Simulation summary

Calculations on Sc3MgN in Pm-3m with r2SCAN yield a calculated energy gap of 0.0 eV.
Calculations on the point defect Ag_i in monoclinic Mg3Te2Se in Cc, No. 9 with r²SCAN+rVV10 (remark: may include the filling of a band) yield an Ag binding energy (one added atom) of -2.40 eV.
With band alignment in G0W0 (on r²SCAN's bands), we obtain for trigonal Mg2In2S5(0001) in P-3m1, No. 164 an ionisation potential of the most stable crystal face from one-shot GW of 7.02 eV and an E_vac − E_CBM (G_0W_0) of 4.41 eV.
With r2SCAN, we obtain for orthorhombic Y3GaO(001) in Cmcm, No. 63 a surface energy of 1.1 J/m^2.
Calculations on RhSe2Cl7 in P21/c with r²SCAN+rVV10 yield an atomic volume of 26 Å³ per atom.
Calculations on tetragonal Nd5AsS4 in I4/mmm, No. 139 with r2SCAN yield a density of 6.25 g/cm³, a ΔE vs. competing phases of 9 meV per atom and a total DOS at the Fermi energy of 0.41 per eV per atom.
Calculations on orthorhombic Ni8Zn8CSb8 in Imm2, No. 44 (spin-unpolarized) with r2SCAN yield a density of 7.82 g/cm³, an atomisation energy per atom of 3.17 eV atom⁻¹ and a total DOS at the Fermi energy of 0.289 per eV per atom.
With r²SCAN+rVV10, we obtain for monoclinic Cs2SnBi2 in C2/m, No. 12 a net spin moment of 0.0 μB per atom.
With r2SCAN, we obtain for half-Heusler LiGaSn(210) a work function φ of 3.9 eV.
With r2SCAN, we obtain for monoclinic Y2O2(O2) in C2/m, No. 12 an optical dielectric constant of 3.88, a lowest zone-centre optical mode frequency of 139 cm⁻¹ and a maximum zone-center phonon frequency with LO-TO splitting of 885 cm⁻¹.
Calculations on rhombohedral La3YTi4O14 in R-3m, No. 166 with r2SCAN yield a shear elastic modulus of 98 GPa and a Young's modulus of 251 GPa.
With HSE06, we obtain for Sr2ZnTeO6 in C2/m a net spin moment of 0.0 μB per atom.
Calculations on tetragonal Cu16Mg8PtGe7Te32 in I-42m, No. 121 with HSE06 yield a calculated energy gap of 0.2 eV.
Calculations on Zr2Mn3Ni in R-3m with r2SCAN yield a formation energy of -0.2 eV atom⁻¹.
Calculations on monoclinic Nb(NS2)8(AsF6)7F6 in C2/m, No. 12 with rev-vdW-DF2 yield a density of 2.79 g/cm³ and a ΔE vs. competing phases of 65 meV per atom.
With r2SCAN, we obtain for A15 Ti3Ir(111) a surface energy of 2.1 J/m^2.
Calculations on cubic ScIn3O6(111) in Ia-3, No. 206 with r2SCAN yield an ionization energy of 6.3 eV.
Calculations on orthorhombic Hf2Ti3Ge4(120) in Pnma, No. 62 with r2SCAN yield a work function φ of 4.0 eV.
Calculations on Rh2CdGe in P4/mmm with r2SCAN yield an atomic volume of 15 Å³ per atom.
Calculations on tetragonal Hf5Te4 in I4/m, No. 87 with r²SCAN+rVV10 yield an elongation of the Wulff shape of 1.63, a flatness of the minimum-surface-energy crystal shape of 1, a Wulff area ratio A_{hkl}/A_total for the dominant form of 63 %, a mean specific surface energy of the Wulff polyhedron of 0.92 J/m^2, an energy of formation for a particle 5 nanometres in size of -0.557 eV atom⁻¹ and a Wulff shape sphericity Ψ of 0.87.
Calculations on Sr2GeSe4 in Ama2 with HSE06 yield a calculated minimum vertical gap between the valence and conduction bands of 2.70 eV and a calculated Eg (with SOC) of 2.59 eV. In experiments on Sr2GeSe4 (Ama2), the band gap is 2.0 eV (optical).
Calculations on orthorhombic LiIn2I3 in Pnma, No. 62 with r²SCAN+rVV10 yield a shear elastic modulus of 7 GPa and a Young's modulus of 19 GPa.
With the study of doping limits (r²SCAN, against HSE06's band edges), we obtain for perovskite LuGaO3 in Pnma a p-type doping limit above the VBM of 1.11 eV and an EC − EF at the n-type doping limit of 1.13 eV.
Calculations on Cu5Si in P-62m with r²SCAN+rVV10 yield a shear elastic modulus of 49 GPa and a Young's modulus of 135 GPa.
With r²SCAN+U, we obtain for β-CuB4O7 a largest local moment of 0.75 μ_B, a net magnetization of 0.00 T and an energy of the lowest non-ferromagnetic order relative to the ferromagnetic state of -7 meV per magnetic atom.
Calculations on trigonal Sc3AgGa2(01-12) in P-3m1, No. 164 with r2SCAN yield a surface energy of 1.4 J/m^2.
Calculations on tetragonal Cu2MnGeTe4 in I-42m, No. 121 with r²SCAN+rVV10 yield a calculated energy gap of 0.3 eV.
With r2SCAN, we obtain for tetragonal Ag8BiMg16Ga7Te32(100) in I-42m, No. 121 a surface energy of 0.8 J/m^2.
Calculations on Pr4Rh7Sb6 in Im-3m with r2SCAN yield an atomic volume of 21 Å³ per atom.
Calculations on L10 PtZn(102) with r²SCAN+rVV10 yield a surface energy of 2.0 J/m^2.
With r2SCAN, we obtain for monoclinic La4AgO7(001) in C2/m, No. 12 a surface energy of 0.9 J/m^2.
With r2SCAN, we obtain for tetragonal Ta5Mo2 in I4/mmm, No. 139 a net spin moment of 0.0 μB per atom.